Calculations on MnCo2Ge [Fm-3m] (+2% biaxial strain in the (111) plane, other dimensions held) with PBEsol yield a net moment of 1.25 μB/atom. Experiment gives unstrained MnCo2Ge (Fm-3m) a saturation moment per atom of 1.267 μB (5 K, SQUID magnetometry).
With rMS-RPBEl, we obtain for GaCoF6 [R-3] (remark: doubtful: the average over energy may be far from the value at the Fermi level itself, and can even change the other way) a density of states within about 0.2 eV of the Fermi level of 0.636 states/eV per atom.
Calculations on V$_3$NiS$_6$ [R-3] with r2SCAN yield a calculated band gap of 0.00 eV.
Calculations on Ba2SrMgS4 [P2/m] with PET-MAD-S 1.6+D3(BJ) (machine-learned potential) yield a bulk modulus of 54 GPa.
With r2SCAN, we obtain for Y$_2$Ga$_2$Se [R-3m] ((0001) plane strained biaxially by -1.5%) a calculated band gap of 0.00 eV.
With mBJ, we obtain for PInO3 [Pnma] a calculated smallest direct gap of 3.370 eV.
With PBEsol+D3, we obtain for CO$_2$ [P4$_2$/mnm] (at a pressure of 1 GPa) (remark: without LO-TO splitting) a top optical phonon of 2337 cm-1. In experiments on CO2 (alpha-CO2 (cubic), Pa-3), the highest zone-centre phonon is 2344 cm⁻¹ (film, 65 K, infrared transmission spectroscopy).
With PET-OMat-S (machine-learned potential), we obtain for Rh$_2$Pt$_3$Cu$_2$ [R3m] an elastic constant C44 of 64.21 GPa, a Poisson's ratio (Hill average) of 0.334, a longitudinal speed of sound in a polycrystal of 4.491 km/s, a transverse speed of sound in a polycrystal of 2.245 km/s and an elastic Debye temperature of 309.3 K.
With r2SCAN, we obtain for PtCo$_8$ [I4/mmm] a density of 10.76 g/cm³, a mean distance to the nearest neighbour of 2.462 Å, a lattice constant a of 7.599 Å, a lattice constant c of 3.562 Å and a mean distance from the Co site to its 12 nearest neighbours of 2.524 Å.
Calculations on Fe$_6$Ga$_2$N [P4/mmm] ((001) plane strained biaxially by +2.4%) with SevenNet-l3i5 (machine-learned potential) yield an energy relative to the unstrained cell of 6.901 meV/atom and a mean in-plane stress, positive in tension of 3.820 GPa.
Calculations on ordered W$_{0.125}$Mo$_{0.875}$ [Fm-3m] with EAM (force field) yield a lowest optical phonon at the zone centre (negative if imaginary) of 88.83 cm⁻¹.
With LDA, we obtain for antifluorite Mg$_2$Ge a volume of 21.0 Å³/atom.
Calculations on Sr4Au3Sb [I4/mmm] with PBEsol yield a volume of 27.9 Å³/atom.
With HSE06, we obtain for MnHgF$_2$ [C2/m] ((001) plane strained biaxially by +3%) a calculated band gap of 1.08 eV.
With SevenNet-0 (machine-learned potential), we obtain for ZrC$_{12}$ [Fm-3m] (remark: without LO-TO splitting) a top optical phonon of 1422 cm-1.
With BEEF-vdW, we obtain for CdZn$_2$O$_3$ [P3m1] ((10-10) plane strained biaxially by +0.75%) a volume of 14.1 Å³/atom.